Compound & Space group & System & experiment & Theory & Cell volume per atom [A^3/atom] \\
\hline
orthorhombic Cd$_2$ZnSe$_2$Te & Immm & - & - & DFT (PBEsol) & 22.5 \\
hexagonal ordered MoS$_{1.5}$Te$_{0.5}$ & P-6m2 & - & - & PBE+D3(BJ) & 18.8 \\
tetragonal CsAuCl$_3$ perovskite & I4/mmm & - & volume = 30.49 Å³/atom (diffraction) & PET-OMat-S (machine-learned potential) & 33.1 \\
tetragonal YPbPS & P4/mmm & -1.2% biaxial strain in the (001) plane & - & SevenNet-0 (machine-learned potential) & 24.0 \\
orthorhombic RuB$_4$ & Pnnm & at 4 GPa & - & MACE-MPA-0 (machine-learned potential) & 8.0 \\
orthorhombic CdGa$_2$S$_4$ & Cccm & - & CdGa2S4 (I-4): volume = 22.37 Å³/atom (diffraction) & DFT (PBEsol) & 20.6 \\
CaLaTi2O6 & Fm-3m & - & - & SevenNet-0 (machine-learned potential) & 12.1 \\
monoclinic ordered WSe$_{1.5}$S$_{0.5}$ & Cm & +0.8% biaxial strain in the (001) plane & - & GFN1-xTB (tight binding) & 18.5 \\